Formula, Space group, Case, Functional, Remark, Result, lab value
GaSc2AlO6, R3, -, DFT (PBEsol), -, atomic volume 10.2 Å³ per atom, -
orthorhombic AuGa, Pnma, "(001)-oriented surface, film 12.7 angstroms in thickness", rVV10, -, DOS near EF (about ±0.2 eV) 0.346 states/eV per atom, -
Heusler Co2FeGe, -, -, DFT (PBEsol), -, net spin moment 1.34 μB/atom, saturation moment per atom = 1.385 μB (full-Heusler)
Sn2S3Se, Pm, -, HSEsol, -, calculated band-gap energy 1.60 eV, -
monoclinic In3Al3SbP3As2, Cm, -, DFT (PBE), -, atomic volume 26.1 Å³ per atom, -
D022 VAl3, -, "(100)-oriented surface, film 5.7 angstroms in thickness", DFT (r2SCAN), -, net spin moment 0.22 μB/atom, -
Ge-I, -, "(110)-oriented surface, 10.2 Å film with H-terminated surfaces", PET-MAD-S 1.6 (machine-learned potential), -, surface energy referenced to the bulk and molecular H2 0.442 J/m^2, -
rhombohedral Ni2O3, R-3c, "(0001)-oriented surface, film 4.4 angstroms in thickness", hybrid DFT (HSE06), -, net spin moment 0.40 μB/atom, -
TiSi5C6, P3m1, "neutral Si-on-C antisite (site 4 of 6), 48-atom cell, from the pure elements", DFT-LDA, doubtful: it includes the strain energy of another functional's geometry, E_form 3.51 eV, -
hcp Cu, P63/mmc, "(0001)-oriented surface, film 10.3 angstroms in thickness", WC, doubtful: it includes the strain energy of another functional's geometry, surface energy 1.60 J/m^2, "Cu (fcc, Fm-3m): mean surface energy = 1.7 J/m²"
trigonal YGaSe3, P3m1, "neutral missing Y atom, simulation box of 35 atoms", PBE+D3(BJ), "doubtful: the moment doesn't fit the electron count, so bands are partly filled on this k-mesh", net spin magnetization integrated over the cell 2 μ_B; highest spin moment of any atom 0.221 μ_B, -
beta-Ga2O3, -, "(100)-oriented surface, film 17.9 angstroms in thickness", HSE06@PBE, -, ionization potential 8.37 eV, -
alpha-BiFeO3, -, "neutral missing Fe atom, simulation box of 30 atoms", DFT (r2SCAN), "doubtful: the moment doesn't fit the electron count, so bands are partly filled on this k-mesh", net spin magnetization integrated over the cell 1.357 μ_B; highest spin moment of any atom 3.973 μ_B, -
hexagonal Zr3W2Si3, P63/mcm, "neutral antisite Zr on the W sublattice, 32-atom supercell, referenced to the pure elements", PET-OMat-S (machine-learned potential), -, E_form -0.60 eV, -
SnGe4Si, P3m1, "(11-20) surface, 4.1 Å film, hydrogen-capped", PET-OMat-S+D3(BJ) (machine-learned potential), -, surface energy referenced to the bulk and molecular H2 0.335 J/m^2, -
Cd2SSe, R-3m, -, PBE+D4, doubtful: it includes the strain energy of another functional's geometry, E_form -0.56 eV/atom, -